Calculated properties

When unstrained MnPS3 (monoclinic layered, antiferromagnetic, C2/m) is measured, the ordered moment is 4.43 μB (for Mn, neutron powder diffraction). MnPS3 (C2/m) (+1.6% biaxial strain in the (001) plane) was studied in rev-vdW-DF2, where its largest spin moment on one atom equals 4.184 μB, its energy relative to the unstrained cell equals 3.827 meV/atom and its mean in-plane stress, positive in tension equals 2.002 GPa.
V2RhPd2Ga (P-3m1) was studied in PBE, where its largest spin moment on one atom equals 0.840 μB.
Within PBEsol, KLiMoCl6 (F-43m) (remark: doubtful) is found to have a largest spin moment on one atom of 1.610 μB.
Within LDA, MnZn2O3 (Cm) (constrained to the CoZn2O3 lattice) is found to have a largest spin moment on one atom of 4.192 μB.
Within HSEsol, FeSnF4 (Cmmm) is found to have a largest spin moment on one atom of 3.743 μB.
Eu2Sc2Ni7Ge2 (Pbam) was studied in PBE+U, where its largest spin moment on one atom equals 6.720 μB.
Within rVV10, MnNiCl2Br2 (C2/m) is found to have a largest spin moment on one atom of 4.327 μB.
In the lab, CaCoSi2O6 (C2/c) shows an ordered moment of 3.3 μB (for Co, neutron powder diffraction). CaCoSi2O6 pyroxene (FM) was studied in r²SCAN, where its largest spin moment on one atom equals 2.707 μB.
Experimentally, VOCl (Pmmn) has an ordered moment of 1.48 μB (orthorhombic, for V, 4 K). Within HSE06, vanadium oxymonochloride (VOCl) (Pmmn) is found to have a largest spin moment on one atom of 1.879 μB.
Within r²SCAN+rVV10, Mn2SeTe (P3m1) (remark: not the ground state) is found to have a largest spin moment on one atom of 4.507 μB.
Within LDA, MnZnBr4 (P2/m) is found to have a largest spin moment on one atom of 4.255 μB.
Co2Ni2Nb2O9 (P-3c1) was studied in r²SCAN, where its largest spin moment on one atom equals 2.640 μB.
CdNiCl4 (C2/m) (under uniaxial strain of +2.4% in the [010] direction, other dimensions fixed) was studied in rVV10, where its largest spin moment on one atom equals 1.498 μB, its energy relative to the unstrained cell equals 2.801 meV/atom and its uniaxial stress, positive in tension equals 1.620 GPa.
NaFe3Ir4O12 (Immm) was studied in r²SCAN, where its largest spin moment on one atom equals 3.940 μB.
Within LDA, Cd2Mn3O8 (C2/m) is found to have a largest spin moment on one atom of 2.691 μB.
PdNi2 (I4/mmm) ((100)-layered antiferromagnetic order) was studied in PBE, where its largest spin moment on one atom equals 0.000 μB and its energy relative to the ferromagnetic start equals 68.59 meV per Ni atom.
TaMo3S5Se3 (P3m1) (+3% (0001) biaxial strain, out-of-plane dimension fixed) was studied in LDA (remark: doubtful), where its largest spin moment on one atom equals 0.011 μB.
Sb2RuAlO6 (C2/m) (at 12 GPa) was studied in RPBE (remark: doubtful), where its largest spin moment on one atom equals 0.340 μB.
As measured, unstrained FeF2 (P42/mnm) has an ordered moment of 4.05 μB (for Fe, at a low temperature). Within r²SCAN, rutile iron difluoride (+1% strain applied along the [001] axis) is found to have a largest spin moment on one atom of 3.685 μB, an energy relative to the unstrained cell of 0.377 meV/atom and a uniaxial stress, positive in tension of 1.095 GPa.
Within r²SCAN, MnNi (Amm2) is found to have a largest spin moment on one atom of 3.245 μB.
Within r²SCAN, Co3Zn2O8 (P63mc) ((0001) plane strained biaxially by -0.5%) is found to have a largest spin moment on one atom of 0.677 μB, an energy relative to the unstrained cell of 0.609 meV/atom and a mean in-plane stress, positive in tension of -1.840 GPa.
Within LDA, MnNbI6 (P-31m) is found to have a largest spin moment on one atom of 3.900 μB.
V3Fe8CdO16 (Pmm2) was studied in PBE+U, where its largest spin moment on one atom equals 4.300 μB.
Within PBE+U, MgMnFeO4 (Pmn21) is found to have a largest spin moment on one atom of 4.260 μB.
Within PBE+U, TlCrW2O8 (P-3m1) is found to have a largest spin moment on one atom of 2.870 μB.
Within r²SCAN, CsPtNiF6 (Imma) is found to have a largest spin moment on one atom of 1.760 μB.
Within r²SCAN, Li4Ti3Cr2O12 (P-1) is found to have a largest spin moment on one atom of 2.110 μB.
Within PBE+U, PbFe2SnO6 (R3) (under uniaxial strain of -2.4% in the [0001] direction, other dimensions fixed) is found to have a largest spin moment on one atom of 4.105 μB.
Bi2FeAlO6 (R3) (+1% biaxial strain in the (0001) plane) was studied in vdW-DF-cx (remark: not the ground state), where its largest spin moment on one atom equals 3.942 μB.
V3Pd6Ni6Al (P-6m2) was studied in PBE, where its largest spin moment on one atom equals 0.710 μB.
Within PBEsol, Ba2EuSi6 (P-3m1) is found to have a largest spin moment on one atom of 6.469 μB.
CsZnCoF6 (Imma) was studied in r²SCAN, where its largest spin moment on one atom equals 3.210 μB.